Calculated properties

AuPbF5 (C2/c, no. 15)
functional: r2SCAN+rVV10
volume: 17 Å³/atom

Ir3LaB2 (P6/mmm, no. 191)
functional: r2SCAN
volume: 14 Å³/atom
experimental value: volume = 13.82 Å³/atom (diffraction)

Gd1.75Bi0.25Sn2O7 (Fd-3m, no. 227), chemically disordered alloy
functional: r2SCAN
volume: 13 Å³/atom

PtSr4O6 (R-3c, no. 167)
functional: r2SCAN
volume: 15 Å³/atom
experimental value: volume = 14.81 Å³/atom (diffraction)

YNb0.1Ta0.9O4 (C2/c, no. 15), chemically disordered alloy
functional: r2SCAN
volume: 12 Å³/atom

Gd0.333Y2.667GaO6 (Cmc2_1, no. 36), chemically disordered alloy
functional: r2SCAN
volume: 13 Å³/atom

InBiS2 (C2/m, no. 12)
functional: r2SCAN+rVV10
volume: 27 Å³/atom

Pt3Se4 (R-3m, no. 166)
functional: r2SCAN+rVV10
volume: 20 Å³/atom

nickel dioxide (P6_3mc, no. 186)
functional: r2SCAN+U+rVV10
volume: 10 Å³/atom

SiGeON2 (Cmc2_1, no. 36), chemically disordered alloy
functional: r2SCAN
volume: 13 Å³/atom

Ca3Ge0.619Sn0.381O (Pm-3m, no. 221), chemically disordered alloy
functional: r2SCAN
volume: 21 Å³/atom

Ga3CuEu (I4mm, no. 107)
functional: r2SCAN
volume: 19 Å³/atom
experimental value: volume = 19.39 Å³/atom (293 K, diffraction)

Zr4C3O (Cmmm)
functional: r2SCAN
volume: 13 Å³/atom

lanthanum diselenide (P4/nmm, no. 129)
functional: r2SCAN+rVV10
volume: 26 Å³/atom

Ca0.9Sr0.1MoO4 (I4_1/a, no. 88), chemically disordered alloy
functional: r2SCAN
volume: 13 Å³/atom

Ta0.25Sc0.75B2 (P6/mmm, no. 191), chemically disordered alloy
functional: r2SCAN
volume: 10 Å³/atom

BST50 (I4mm, no. 107)
functional: r2SCAN
volume: 12 Å³/atom

BiPtNi (P-3m1, no. 164)
functional: r2SCAN+rVV10
volume: 20 Å³/atom

U2O2IBr (P4mm, no. 99)
functional: r2SCAN+rVV10
volume: 23 Å³/atom

In5.333Sc0.667WO12 (R-3, no. 148), chemically disordered alloy
functional: r2SCAN
volume: 12 Å³/atom

AgGeH2F8 (P-1, no. 2)
functional: r2SCAN+rVV10
volume: 11 Å³/atom

Ni0.75Sn0.25O (P1, no. 1), chemically disordered alloy
functional: r2SCAN+U
remark: The cell didn't keep the structure that is given, since its atoms moved up to 2.6 Å from their sites and it was strained by 18%, so its values are those of a distorted form
volume: 11 Å³/atom

ZnSn0.875Ge0.125As2 (I-42d, no. 122), chemically disordered alloy
functional: r2SCAN+rVV10
volume: 25 Å³/atom

Sr2IrGe (R3m)
functional: r2SCAN+rVV10
volume: 32 Å³/atom